Simulation summary

Q: What does HSE06@PBE give for orthorhombic LiC(100) [Immm, no. 71] (d$_{slab}$ = 5.4 Å)?
A: The theoretical bandgap energy is 4.6 eV.

Q: What does HSE03 give for a $\mathrm{Te_{Cl}}$ center in a sheet of YLuCl$_6$ (on 1 of 24 sublattice sites)?
A: The theoretical max. energy gap near E$_F$ is 2.593 eV, the theoretical E$_{LUMO}$ − E$_{HOMO}$ is 1.662 eV, the M$_{tot}$ per cell is 1 μB and the maximum local spin moment is 0.490 μB.

Q: What does r²SCAN give for the (110) surface of rock-salt CaO [Fm-3m] (13.3 Å film) (remark: doubtful: it includes the strain energy of another functional's geometry)?
A: The γ$_{surf}$ is 1.8 J m⁻².
Experimentally, CaO (Fm-3m) has a mean surface energy of 1.31 J/m² (298 K, surface enthalpy).

Q: What does PBEsol give for B1 NaCl?
A: The Hill-averaged Poisson ratio is 0.257, the speed of sound (longitudinal, polycrystalline) is 4.641 km s⁻¹, the shear sound speed (polycrystalline) is 2.654 km s⁻¹ and the θ$_D$ from the mean sound velocity is 313.9 K.
Experimentally, it has a Poisson's ratio of 0.255 (NaCl structure, polycrystal, 298 K, Voigt-Reuss-Hill average of single-crystal constants, from single-crystal elastic constants), a longitudinal speed of sound of 4550 m/s (halite), a transverse speed of sound of 2.59 km/s (halite, isotropic polycrystalline average) and a Debye temperature of 321 K (0 K).

Q: What does LDA give for tetragonal YB$_4$(100) [P4/mbm, no. 127] (d$_{slab}$ = 10.5 Å)?
A: The mean nearest-neighbour distance is 1.852 Å, the film thickness t from the outermost nuclear positions is 9.499 Å and the closest atom–atom distance is 1.605 Å.

Task: estimate the PBE result for N substituting for O in alpha-cristobalite GeO2 [P41212] (1 in 16).
Answer: theoretical E$_{LUMO}$ − E$_{HOMO}$ 1.427 eV

Task: estimate the revPBE result for a two-dimensional (2D) nanosheet of ordered GeAs$_{0.5}$P$_{0.5}$.
Answer: electron affinity (EA) 3.7 eV

Q: What does PBE give for orthorhombic Ga$_3$AsSb$_2$ [Imm2, no. 44]?
A: The theoretical E$_{LUMO}$ − E$_{HOMO}$ is 0.000 eV.

Q: What does HSE06@PBE give for monoclinic ordered GeSe$_{0.5}$Te$_{0.5}$(010) [Cm, no. 8] (d$_{slab}$ = 6.1 Å)?
A: The theoretical minimum direct band gap is 1.283 eV.

Task: estimate the HSE03 result for orthorhombic Ge$_2$Si [F222, no. 22] (biaxially strained by -1% in the (110) plane ({100} in cubic notation)).
Answer: theoretical max. energy gap near E$_F$ 0.786 eV and theoretical E$_{LUMO}$ − E$_{HOMO}$ 0.786 eV

Task: estimate the HSE06 result for the (11-20) surface of Si2GeSn [R3m] (4.1 Å film, hydrogen-capped).
Answer: theoretical bandgap energy 2.8 eV

Q: What does AM05 give for monoclinic ordered Hf$_{0.5}$Ti$_{0.5}$O$_2$(100) [P2$_1$, no. 4] (d$_{slab}$ = 14.6 Å)?
A: The IP is 7.1 eV.

Task: estimate the r²SCAN result for Cd4Zn2S3Se3 [P3m1].
Answer: a 4.121 Å and unit-cell edge length c 20.46 Å

Task: estimate the HSE06 result for monoclinic In$_3$Ga$_3$AsP$_5$ [Cm, no. 8] (remark: doubtful: it includes the strain energy of another functional's geometry).
Answer: enthalpy of mixing ΔH$_{mix}$ from the R3m end members InGaAs$_2$ and InGaP$_2$ 10.43 meV atom⁻¹

Task: estimate the r²SCAN result for trigonal LiGaS$_2$(11$\bar{2}$0) [P3m1, no. 156] (d$_{slab}$ = 15.2 Å) (remark: doubtful: it includes the strain energy of another functional's geometry).
Answer: γ$_{surf}$ 0.3 J m⁻²

Task: estimate the PBEsol result for a (100) film of NbWO4 (about 10 Å thick ({110} on the underlying tetragonal axes), with S for the outermost O).
Answer: density of states N(E) averaged over approximately E$_F$ ± 0.2 eV 0.524 states/eV per atom

Task: estimate the r²SCAN result for monoclinic CoIr$_2$(001) [C2/c, no. 15] (d$_{slab}$ = 8.6 Å) (remark: doubtful: it includes the strain energy of another functional's geometry).
Answer: γ$_{surf}$ 2.2 J m⁻²

Q: What does PET-MAD-S 1.6 (machine-learned potential) give for a $\mathrm{Ca_{Bi}}$ (q = 0) center in rhombohedral CaAg$_4$Bi$_2$ [R$\bar{3}$m, no. 166] (supercell size: 28 atoms, reference: pure elements)?
A: The defect formation enthalpy ΔH$_f$ is 0.6 eV.

Task: estimate the MACE-MPA-0 (machine-learned potential) result for MoO3 [Pm-3m].
Answer: mean atomic volume 14 Å3/atom
In experiments on MoO3 (Pnma), the volume is 12.69 Å³/atom (diffraction).

Q: What does PBEsol give for a $\mathrm{F_{O}}$ center (5-fold site) in rhombohedral Li$_7$BiO$_6$ [R3, no. 146] (on 1 of 12 sublattice sites)?
A: The M$_{tot}$ per cell is 0.985 μB and the maximum local spin moment is 0.159 μB.

Q: What does PBEsol give for tetragonal Pt$_2$NiCu$_9$ [P4/mmm, no. 123] (remark: doubtful)?
A: The density of states N(E) averaged over approximately E$_F$ ± 0.4 eV is 0.471 states/eV per atom.

Task: estimate the LDA result for tetragonal ZrO$_2$(100) [P4$_2$/nmc, no. 137] (d$_{slab}$ = 10.8 Å).
Answer: theoretical bandgap energy 3.4 eV
When bulk ZrO2 (tetragonal, P42/nmc) is measured, the band gap is 5.8 eV.

Task: estimate the PET-MAD-S 1.6 (machine-learned potential) result for a neutral Si-on-Ti antisite (site 2 of 3) in TaTi3Si4 [Pmmm] (32-atom cell, from the pure elements).
Answer: defect formation enthalpy ΔH$_f$ 1.9 eV

Q: What does PBEsol give for the (010) surface of orthorhombic CsPbBr3 [Pnma] (9.1 Å film)?
A: The electron affinity (EA) is 2.7 eV.